[PBE+SOC] CsCl-type CaPd (space group Pm-3m): calculated band gap = 0.00 eV
[PBE+SOC] B2 AuCs: calculated band gap = 0.88 eV [measured: optical gap 2.6 eV (optical absorption)]
[GLLB-SC] Bi2Te3, two-dimensional structure, uniaxially strained by +3% along a shortest lattice vector: calculated band gap = 1.61 eV
[HSE06] SnPbO2, two-dimensional structure, uniaxially strained by +0.75% along a shortest lattice vector (remark: doubtful: the step to a band edge, which was taken from another method's bands, may not hold here): calculated band gap = 3.33 eV
[HSE06@PBE] orthorhombic Hf2PbSnO6 (space group Amm2), (010) biaxial strain, ε = +2%: calculated band gap = 3.33 eV
[LDA] wurtzite CuCl (space group P63mc): calculated band gap = 0.57 eV [measured: CuCl (γ): band gap 3.4 eV (direct)]
[PBE+rVV10L] tetragonal ordered Hf0.75Zr0.25O2 (space group P-4m2): calculated band gap = 4.37 eV
[PBE0@PBE] trigonal ordered GaSe0.875S0.125 (space group P3m1), under 1 GPa: calculated band gap = 2.15 eV